Calculations on tetragonal MoReO6 (P4mm) with SevenNet-0 (machine-learned potential) yield a G_Hill of 76.51 GPa, a VRH-averaged elastic modulus E of 196.3 GPa, a C11 of 281.1 GPa, a C12 of 164.4 GPa, a C13 of 88.72 GPa and a C33 of 180.1 GPa.
With HSE06+D3(BJ), we obtain for tetragonal SrIBr (P4/nmm) (at a pressure of 1 GPa) a computed Eg^dir of 4.170 eV. Experimentally, SrIBr (Pnma) at ambient pressure has an optical gap of 5.7 eV (78 K).
Calculations on rhombohedral Pd3Li2TeO8 (R-3m) with SevenNet-l3i5 (machine-learned potential) yield a ΔHf of -0.89 eV/atom.
With RPBE, we obtain for orthorhombic Mo2W (Fmmm) (-1.5% equibiaxial strain in (001)) a computed bandgap of 0.00 eV.